Computed values

With r2SCAN, we obtain for an interstitial sulfur atom in Nb4TaC4 in I4/m, tetragonal a change of the cell's net moment with one S atom added of 0.00 μB. Calculations on LiNbO3-type SnZnO3 with an optimally tuned hybrid (PBE-based) yield a tuned share of exact exchange at short range of 24.4 % and a spread of the Wannier function that it's tuned on of 0.96 Å². With r2SCAN+rVV10, we obtain for Hg2Ru2O7 in Fd-3m a shear modulus of 84 GPa and a Young's modulus of 220 GPa. With r2SCAN+U, we obtain for Li2MnZrO4 in I-4m2 a density of 4.45 g/cm³ and an energy above competing phases of 19 meV/atom. Calculations on InNaK2Sb2 in Cmce, orthorhombic with HSE06 yield a volume of 34.2 Å³/atom. Calculations on ilmenite-type TiMnO3 (0001) with r2SCAN+U yield an adsorption energy of H2O on a metal or metalloid ion of -0.88 eV, an adsorption energy of NH3 on a metal or metalloid ion of -0.99 eV and an adsorption energy of H2O on a metal or metalloid ion less that of NH3 of 0.11 eV. Calculations on YRuSi2 in P21/m with PBEsol yield a volume of 17.3 Å³/atom. Calculations on an isolated P impurity in V8C7 in P4_332, cubic with r2SCAN yield a heat of solution of P of 1.80 eV, a heat of solution of P at saturation of 2.50 eV and a change of volume by one atom of P of 10.1 Å³. Calculations on the (061) surface of Ta7Mo5 in Cmmm with r2SCAN yield a surface energy of 2.81 J/m2. With r2SCAN, we obtain for Hf27Zr26TaN54 in P-1 a net moment of 0.00 μB/atom. Calculations on the (10-10) surface of CrTi2O6 in P-31m with PBEsol yield a work function of 5.81 eV. With r2SCAN, we obtain for GaAg2Sr (100) in Pnma, orthorhombic a work function of 2.43 eV. With r2SCAN, we obtain for BiGa24Nb7 (001) in P4/mmm, tetragonal a surface energy of 0.96 J/m2. With r2SCAN, we obtain for W2Sc (100) in Fd-3m, cubic a surface energy of 2.58 J/m2. With HSE06, we obtain for spinel SnInCuS4 in Imma, orthorhombic a theoretical band gap of 1.31 eV. As measured, SnInCuS4 (alloy, Fd-3m) has a band gap of 1.52 eV (UV-vis-NIR spectroscopy). With r2SCAN, we obtain for Cu2SrGeS4 in P3_121, trigonal (remark: no self-trapped carrier was found) a hole self-trapping energy of 0.00 eV. With r2SCAN, we obtain for Os4BaSb12 in Im-3, cubic a net moment of 0.00 μB/atom. With HSE06, we obtain for cubic AlN in F-43m, cubic an energy of formation of -1.49 eV/atom. Measurements on AlN (P63mc) find a formation enthalpy of -318 kJ/mol (298 K, Kubaschewski thermochemical tables). Calculations on Pb2Li2S3 in R-3m, rhombohedral with HSE06 yield a theoretical least direct gap of 1.77 eV. Calculations on Ta3Te2 in I4/mmm, tetragonal with optB86b-vdW yield a net moment of 0.00 μB/atom. Calculations on MgGa(HPO4)(PO4)·2H2O (001) in P2_1, monoclinic with r2SCAN+rVV10 yield a surface energy of 0.79 J/m2. Calculations on Pd2Li2H in P4/mmm, tetragonal with PBEsol yield a bulk modulus of 84 GPa. Calculations on K2Ag2ZrSe4 in C222 with r2SCAN+rVV10 yield a shear modulus of 10 GPa and a Young's modulus of 27 GPa. Calculations on ZnRu4P2 in I4/mmm, tetragonal with r2SCAN yield a volume of 12.8 Å³/atom. With r2SCAN+rVV10, we obtain for Hg2La in P6/mmm, hexagonal an energy of formation of -0.61 eV/atom. Calculations on Al2MgSiN4 in I-42m, tetragonal with r2SCAN+rVV10 yield a volume of 10.4 Å³/atom. With r2SCAN+rVV10, we obtain for SnGa4Ba4Se12 in P-42_1c, tetragonal an energy of formation of -1.40 eV/atom. With PBEsol, we obtain for a dilute N solute in Ti2NbC2 in C2/c a heat of solution of N on C's site of -3.53 eV, a heat of solution of N on C's site at saturation of 0.36 eV and a change of volume by one atom of N on C's site of -1.5 Å³. With r2SCANh, we obtain for Hf7Sn8GeO32 in Fmmm a theoretical band gap of 3.95 eV. Calculations on Al4ZnNi in I4_1/amd, tetragonal with r2SCAN yield a mean energy of a set of vacancies of 1.38 eV. With HSE06, we obtain for AgAsS in Pnma a net moment of 0.00 μB/atom. Calculations on Ga3CuZr2 (111) in Cm, monoclinic with r2SCAN+rVV10 yield a surface energy of 1.83 J/m2.